Computed values

A (010)-oriented surface of orthorhombic ordered WGe0.5Si1.5 [Cmmm, #65] (11.9 Å thick film) was studied in DFT-PBE, where its electron work function equals 4.40 eV.

Within PBE+D3(BJ), orthorhombic ordered Mg0.75Hg0.25O [Cmmm, #65] is found to have a computed largest eigenvalue gap in the neighborhood of the Fermi level of 0.759 eV and a computed energy gap between occupied and unoccupied states of 0.759 eV.

Within SevenNet-0+D3(BJ) (machine-learned potential), cubic AlO2Rb [Fd-3m, #227] is found to have a mean atomic volume of 16.4 Å3/atom. Experiment gives it a volume of 15.47 Å³/atom (diffraction).

K2Se3 [Cc] was studied in PBE0@PBE, where its computed largest eigenvalue gap in the neighborhood of the Fermi level equals 1.975 eV and its computed energy gap between occupied and unoccupied states equals 1.975 eV.